cubic palladium monosilicide (PdSi) in P2$_1$3, fixed CoSi cell by PBEsol => electronic density of states near the Fermi level (within about 0.2 eV) 0.300 states/eV per atom
2H-Si$_{0.5}$Ge$_{0.5}$, -2.4% [11$\bar{2}$0] uniaxial strain by LDA => strain energy 6.374 meV atom⁻¹, uniaxial tensile stress (negative in compression) -4.192 GPa
trigonal Pb1 Se1 Te1 Zn1 in P3m1 by r2SCAN (remark: doubtful: it includes the strain energy of another functional's geometry) => ΔH$_f$ -0.5 eV per atom
Co3Al5 in Pm by PBEsol => calculated electronic band gap 0.0 eV
rocksalt germanium(II) selenide in Fm$\bar{3}$m by PBEsol => length of lattice vector a 5.562 Å, calculated density 5.852 g cm⁻³, mean NN distance 2.781 Å [observed: a = 5.73 Å (high-temperature cubic B1); GeSe (Pnma): density = 5.6 g/cm³]
tetragonal ordered InP$_{0.2}$As$_{0.8}$ in I$\bar{4}$, -2% [100] uniaxial strain by SCAN => calculated minimum direct band gap 0.230 eV
TiMo2Si6 in C222 by PBEsol => length of lattice vector a 4.665 Å, b lattice parameter 8.034 Å, unit-cell edge length c 6.459 Å, calculated density 5.601 g cm⁻³, mean NN distance 2.517 Å, minimum first-shell distance around Mo 2.551 Å
trigonal Br1 N1 Sb4 in P3m1 by rev-vdW-DF2 => calculated density 6.404 g cm⁻³, mean NN distance 2.756 Å, length of lattice vector a 3.816 Å, unit-cell edge length c 23.89 Å, Br-site bond distance averaged over the first neighbor shell 3.508 Å
tetragonal N8 Si5 Zr1 in I$\bar{4}$ by PET-OMat-S (machine-learned potential) (remark: doubtful: the cell is unstable against strain in DFT) => single-crystal elastic constant C44 129.9 GPa, Poisson's ratio (Hill) 0.342, longitudinal acoustic velocity (polycrystalline average) 9.202 km/s, transverse sound velocity v$_t$ of the polycrystalline aggregate 4.510 km/s, Debye characteristic temperature from elastic data 683.5 K
GeSi2O6 in C222 by LDA => average volume per atom 14 Å^3/atom
YGaO3 in R32 by r2SCAN => ΔH$_f$ -2.8 eV per atom
zincblende zinc monoselenide in F$\bar{4}$3m, (001) biaxial strain, ε = +0.5% by PBE (remark: doubtful) => static ε$_r$ 11 [observed: unstrained ZnSe (F-43m): static permittivity = 9.1 (unclamped)]
orthorhombic Sn$_9$Pb$_3$O$_{16}$ (tin lead oxide) in C222 by PW91 (remark: doubtful: the gap is so narrow that the bands may be inverted) => effective mass of electrons 0.26 m0
Sb2 Sn1 Te4, 2D slab by SevenNet-0 (machine-learned potential) => average in-plane Young's modulus Y$_{2D}$ 38.54 N/m
CdI2-type stannic selenide, P = 8 GPa by PBE+rVV10L (remark: without LO-TO splitting) => highest optical phonon frequency at Γ 242 1/cm
BaAu2PbO4 in C2/m, +1.5% biaxial strain in the (001) plane, other dimensions held by PBE => electronic density of states near the Fermi level (within about 0.2 eV) 0.265 states/eV per atom, strain energy 4.450 meV atom⁻¹, mean in-plane stress (negative in compression) 2.166 GPa
hexagonal Cl1 Sb1 Tl2 in P$\bar{6}$m2 by rev-vdW-DF2 => calculated density 7.625 g cm⁻³, mean NN distance 3.092 Å, length of lattice vector a 3.511 Å, unit-cell edge length c 23.09 Å, Tl-site bond distance averaged over the first neighbor shell 3.151 Å
calcite-type manganous carbonate by r2SCAN => highest spin magnetic moment among all atomic sites 4.563 Bohr magnetons [observed: ordered moment = 5 μB (calcite, for Mn)]
orthorhombic Cu1 Ga1 Se1 Te1 in I2$_1$2$_1$2$_1$ by r2SCAN => calculated electronic band gap 0.5 eV [observed: Cu1 Ga1 Se1 Te1 (I-42d): band gap = 1.4 eV (film, optical transmittance and reflectance)]
orthorhombic Nb$_3$Mn$_2$Al$_{13}$ intermetallic in Cmmm by PBE => ΔH$_f$ -0.4 eV per atom
monoclinic Pt1 S2 Se2 Ti1 in Pm by HSEsol => calculated electronic band gap 0.6 eV
hexagonal ordered W$_{0.75}$Mo$_{0.25}$Te$_2$ in P$\bar{6}$m2, (0001) biaxial strain, ε = +3% by rev-vdW-DF2 => strain energy 20.32 meV atom⁻¹, mean in-plane stress (negative in compression) 4.142 GPa
tetragonal ordered Mg$_{0.5}$Cd$_{0.5}$S in P4/mmm by PBEsol => calculated density 4.448 g cm⁻³, mean NN distance 2.656 Å, length of lattice vector a 3.756 Å, unit-cell edge length c 5.316 Å, mean distance d$_{avg}$ of the 6 nearest atoms from the Cd site 2.656 Å
RbAlO2 in Fd-3m, -1.5% biaxial strain in the (110) plane by PET-OMAD-S (machine-learned potential) => strain energy 4.449 meV atom⁻¹, mean in-plane stress (negative in compression) -2.958 GPa
trigonal ordered MgS$_{0.5}$Se$_{0.5}$ in P3m1 by SevenNet-0 (machine-learned potential) => ΔH$_f$ -1.3 eV per atom
orthorhombic Cd3 Se2 Te1 in Cmc2$_1$, (010) biaxial strain, ε = +1% by HSE06@PBE => calculated electronic band gap 1.0 eV
hexagonal Sn$_3$Sb$_4$ (tin antimonide) in P6$_3$/m, P = 3 GPa by PBEsol => average volume per atom 25 Å^3/atom
cubic CaZrO3 in Pm-3m by GW (G₀W₀@PBEsol) => calculated minimum direct band gap 5.344 eV
monoclinic RuCo intermetallic in Pm, (001) biaxial strain, ε = -0.75% by LDA => calculated electronic band gap 0.0 eV
rhombohedral Al1 As1 In1 Sb1 in R3m by PBE (remark: doubtful: the gap is so narrow that the bands may be crossed or inverted) => calculated electronic band gap 0.1 eV
rhombohedral CuZn$_6$O$_7$ (copper zinc oxide) in R3m by MACE-MPA-0 (machine-learned potential) => ΔH$_f$ -1.4 eV per atom
Hf1 S1 Se1, 2D slab, in-plane strain: +1%, biaxial by PBEsol => electron affinity χ 5.1 eV